{"formula": "GaAlTeS", "sg": "P3m1, trigonal", "xc": "r2SCAN+rVV10", "bandgap pressure coefficient αP [meV/GPa]": -123, "theoretical dE_g/d ln V [eV]": 2.91, "theoretical rate of change of the minimum vertical gap with the natural logarithm of volume [eV]": -0.14, "bulk modulus (K) [GPa]": 23.6}
{"formula": "SrBiO3", "sg": "R3, rhombohedral", "xc": "r²SCAN", "bandgap pressure coefficient αP [meV/GPa]": 35.8, "theoretical dE_g/d ln V [eV]": -3.24, "theoretical rate of change of the minimum vertical gap with the natural logarithm of volume [eV]": -3.07, "bulk modulus (K) [GPa]": 90.5}
{"formula": "Ca2MnS3", "sg": "Pnma, orthorhombic", "xc": "r²SCAN", "bandgap pressure coefficient αP [meV/GPa]": -53.2, "theoretical dE_g/d ln V [eV]": 2.93, "theoretical rate of change of the minimum vertical gap with the natural logarithm of volume [eV]": 2.85, "normalized volume derivative of the magnetic moment, (V/M)(dM/dV)": 0.14, "bulk modulus (K) [GPa]": 55.1}
{"formula": "Dy2Si2O7", "sg": "P-1", "xc": "r²SCAN", "remark": "4f levels left out", "bandgap pressure coefficient αP [meV/GPa]": 30.2, "theoretical dE_g/d ln V [eV]": -4.21, "theoretical rate of change of the minimum vertical gap with the natural logarithm of volume [eV]": -4.64, "bulk modulus (K) [GPa]": 139}
{"formula": "IrSe2F", "sg": "C2/m, monoclinic", "xc": "r²SCAN", "bandgap pressure coefficient αP [meV/GPa]": 1.1, "theoretical dE_g/d ln V [eV]": -0.09, "theoretical rate of change of the minimum vertical gap with the natural logarithm of volume [eV]": 1.46, "bulk modulus (K) [GPa]": 78.3}
{"formula": "CsAgCl2", "sg": "P4/nmm", "xc": "r2SCAN+rVV10", "bandgap pressure coefficient αP [meV/GPa]": 132, "theoretical dE_g/d ln V [eV]": -2.97, "theoretical rate of change of the minimum vertical gap with the natural logarithm of volume [eV]": -2.43, "bulk modulus (K) [GPa]": 22.5}
{"formula": "Ag2ZnPdF6", "sg": "P21/c, monoclinic", "xc": "r²SCAN", "bandgap pressure coefficient αP [meV/GPa]": -28.9, "theoretical dE_g/d ln V [eV]": 1.80, "bulk modulus (K) [GPa]": 62.3}
{"formula": "C36H34O2", "sg": "P-1, triclinic", "xc": "r2SCAN+rVV10", "bandgap pressure coefficient αP [meV/GPa]": -77.8, "theoretical dE_g/d ln V [eV]": 0.99, "theoretical rate of change of the minimum vertical gap with the natural logarithm of volume [eV]": 0.46, "bulk modulus (K) [GPa]": 12.7}
{"formula": "K3NaMo2O8", "sg": "P-3m1, trigonal", "xc": "r²SCAN", "bandgap pressure coefficient αP [meV/GPa]": -15.6, "theoretical dE_g/d ln V [eV]": 0.49, "theoretical rate of change of the minimum vertical gap with the natural logarithm of volume [eV]": 0.29, "bulk modulus (K) [GPa]": 31.4}
{"formula": "orpiment (diarsenic trisulfide)", "sg": "P21/c, monoclinic", "xc": "r2SCAN+rVV10", "bandgap pressure coefficient αP [meV/GPa]": -169, "theoretical dE_g/d ln V [eV]": 2.57, "theoretical rate of change of the minimum vertical gap with the natural logarithm of volume [eV]": 2.15, "bulk modulus (K) [GPa]": 15.2, "observed": "pressure slope of the gap -140 meV/GPa (from the optical gap), bulk modulus 13.3 GPa (monoclinic alpha (orpiment), 300 K, high-pressure powder XRD)"}
{"formula": "rubidium perrhenate (RbReO4)", "sg": "I41/a, tetragonal", "xc": "r²SCAN", "bandgap pressure coefficient αP [meV/GPa]": -36.3, "theoretical dE_g/d ln V [eV]": 0.81, "theoretical rate of change of the minimum vertical gap with the natural logarithm of volume [eV]": 0.81, "bulk modulus (K) [GPa]": 22.4, "observed": "bulk modulus 19.5 GPa (synchrotron powder XRD in a diamond-anvil cell)"}
{"formula": "Li(NH3)I", "sg": "Cmc21, orthorhombic", "xc": "r2SCAN+rVV10", "bandgap pressure coefficient αP [meV/GPa]": 206, "theoretical dE_g/d ln V [eV]": -2.79, "theoretical rate of change of the minimum vertical gap with the natural logarithm of volume [eV]": -2.79, "bulk modulus (K) [GPa]": 13.6}
{"formula": "ordered Mg0.5Hg0.5Se", "sg": "Pmn21, orthorhombic", "xc": "r2SCAN+rVV10", "bandgap pressure coefficient αP [meV/GPa]": 41.3, "theoretical dE_g/d ln V [eV]": -2.10, "theoretical rate of change of the minimum vertical gap with the natural logarithm of volume [eV]": -2.10, "bulk modulus (K) [GPa]": 50.8}
{"formula": "CaMnF5", "sg": "C2/c, monoclinic", "xc": "r2SCAN+U", "bandgap pressure coefficient αP [meV/GPa]": -11.9, "theoretical dE_g/d ln V [eV]": 0.89, "theoretical rate of change of the minimum vertical gap with the natural logarithm of volume [eV]": 0.32, "normalized volume derivative of the magnetic moment, (V/M)(dM/dV)": 0.12, "bulk modulus (K) [GPa]": 75.2}
{"formula": "C8H10Br2Cl4N6O2Pd", "sg": "P-1, triclinic", "xc": "r2SCAN+rVV10", "bandgap pressure coefficient αP [meV/GPa]": 7.5, "theoretical dE_g/d ln V [eV]": -0.11, "theoretical rate of change of the minimum vertical gap with the natural logarithm of volume [eV]": -0.17, "bulk modulus (K) [GPa]": 14.7}
{"formula": "Y5Co2O12", "sg": "P1, triclinic", "xc": "r2SCAN+U", "bandgap pressure coefficient αP [meV/GPa]": -7.3, "theoretical dE_g/d ln V [eV]": 1.20, "theoretical rate of change of the minimum vertical gap with the natural logarithm of volume [eV]": 0.98, "normalized volume derivative of the magnetic moment, (V/M)(dM/dV)": 0.77, "bulk modulus (K) [GPa]": 166}
{"formula": "YCuSe2", "sg": "P3m1, trigonal", "xc": "r²SCAN", "bandgap pressure coefficient αP [meV/GPa]": -30.3, "theoretical dE_g/d ln V [eV]": 2.05, "theoretical rate of change of the minimum vertical gap with the natural logarithm of volume [eV]": -2.39, "bulk modulus (K) [GPa]": 67.9}
{"formula": "MgCdS2", "sg": "Pmn21", "xc": "r²SCAN", "bandgap pressure coefficient αP [meV/GPa]": 30.0, "theoretical dE_g/d ln V [eV]": -1.59, "theoretical rate of change of the minimum vertical gap with the natural logarithm of volume [eV]": -1.25, "bulk modulus (K) [GPa]": 53.0}
{"formula": "BaMnCm2S5", "sg": "I4/mcm, tetragonal", "xc": "r²SCAN", "bandgap pressure coefficient αP [meV/GPa]": -44.8, "theoretical dE_g/d ln V [eV]": 2.87, "theoretical rate of change of the minimum vertical gap with the natural logarithm of volume [eV]": 2.16, "normalized volume derivative of the magnetic moment, (V/M)(dM/dV)": 0.07, "bulk modulus (K) [GPa]": 64.2}
{"formula": "Zn(H2PO4)2·2H2O", "sg": "P21/c, monoclinic", "xc": "r2SCAN+rVV10", "bandgap pressure coefficient αP [meV/GPa]": 81.9, "theoretical dE_g/d ln V [eV]": -3.97, "theoretical rate of change of the minimum vertical gap with the natural logarithm of volume [eV]": -4.41, "bulk modulus (K) [GPa]": 48.5}
{"formula": "Hf2NiRuSb2", "sg": "I-42d, tetragonal", "xc": "r²SCAN", "bandgap pressure coefficient αP [meV/GPa]": -1.2, "theoretical dE_g/d ln V [eV]": 0.18, "theoretical rate of change of the minimum vertical gap with the natural logarithm of volume [eV]": 0.10, "bulk modulus (K) [GPa]": 148}
{"formula": "GdCrTeO6", "sg": "P-31c, trigonal", "xc": "r2SCAN+U", "bandgap pressure coefficient αP [meV/GPa]": 19.5, "theoretical dE_g/d ln V [eV]": -3.01, "normalized volume derivative of the magnetic moment, (V/M)(dM/dV)": 0.06, "bulk modulus (K) [GPa]": 154}
{"formula": "Ag2HfTeO6", "sg": "R3, rhombohedral", "xc": "r²SCAN", "bandgap pressure coefficient αP [meV/GPa]": -12.3, "theoretical dE_g/d ln V [eV]": 1.07, "theoretical rate of change of the minimum vertical gap with the natural logarithm of volume [eV]": 1.26, "bulk modulus (K) [GPa]": 86.7}
{"formula": "CuMgScS3", "sg": "P21/m, monoclinic", "xc": "r²SCAN", "bandgap pressure coefficient αP [meV/GPa]": -11.4, "theoretical dE_g/d ln V [eV]": 0.82, "theoretical rate of change of the minimum vertical gap with the natural logarithm of volume [eV]": 0.77, "bulk modulus (K) [GPa]": 71.8}
{"formula": "C4H10DyN3O12", "sg": "P-1, triclinic", "xc": "r2SCAN+rVV10", "remark": "4f levels left out", "bandgap pressure coefficient αP [meV/GPa]": -4.4, "theoretical dE_g/d ln V [eV]": 0.10, "theoretical rate of change of the minimum vertical gap with the natural logarithm of volume [eV]": 0.00, "bulk modulus (K) [GPa]": 22.4}
{"formula": "thallium dodecahydro-closo-dodecaborate (Tl2B12H12)", "sg": "Fm-3, cubic", "xc": "r²SCAN", "bandgap pressure coefficient αP [meV/GPa]": -100, "theoretical dE_g/d ln V [eV]": 1.53, "bulk modulus (K) [GPa]": 15.2}
{"formula": "GaV2O5", "sg": "P-1, triclinic", "xc": "r2SCAN+U", "bandgap pressure coefficient αP [meV/GPa]": -9.8, "theoretical dE_g/d ln V [eV]": 2.04, "theoretical rate of change of the minimum vertical gap with the natural logarithm of volume [eV]": 1.99, "normalized volume derivative of the magnetic moment, (V/M)(dM/dV)": 0.26, "bulk modulus (K) [GPa]": 209}
{"formula": "Ca2Ti2O5Se2", "sg": "C2/m, monoclinic", "xc": "r²SCAN", "bandgap pressure coefficient αP [meV/GPa]": 114, "theoretical dE_g/d ln V [eV]": -9.44, "theoretical rate of change of the minimum vertical gap with the natural logarithm of volume [eV]": -10.1, "bulk modulus (K) [GPa]": 82.7}
{"formula": "Rb2Se5", "sg": "P212121, orthorhombic", "xc": "r2SCAN+rVV10", "bandgap pressure coefficient αP [meV/GPa]": -61.4, "theoretical dE_g/d ln V [eV]": 0.98, "theoretical rate of change of the minimum vertical gap with the natural logarithm of volume [eV]": 0.41, "bulk modulus (K) [GPa]": 15.9}
{"formula": "CaAgF6", "sg": "P-1", "xc": "r²SCAN", "bandgap pressure coefficient αP [meV/GPa]": 9.5, "theoretical dE_g/d ln V [eV]": -0.39, "theoretical rate of change of the minimum vertical gap with the natural logarithm of volume [eV]": -0.39, "normalized volume derivative of the magnetic moment, (V/M)(dM/dV)": -0.01, "bulk modulus (K) [GPa]": 40.8}
{"formula": "C17H12BrNO", "sg": "P-1, triclinic", "xc": "r2SCAN+rVV10", "bandgap pressure coefficient αP [meV/GPa]": -114, "theoretical dE_g/d ln V [eV]": 1.38, "theoretical rate of change of the minimum vertical gap with the natural logarithm of volume [eV]": 1.35, "bulk modulus (K) [GPa]": 12.1}
{"formula": "HfRuIrAl", "sg": "F-43m", "xc": "r²SCAN", "bandgap pressure coefficient αP [meV/GPa]": 6.1, "theoretical dE_g/d ln V [eV]": -1.41, "theoretical rate of change of the minimum vertical gap with the natural logarithm of volume [eV]": -1.60, "bulk modulus (K) [GPa]": 230}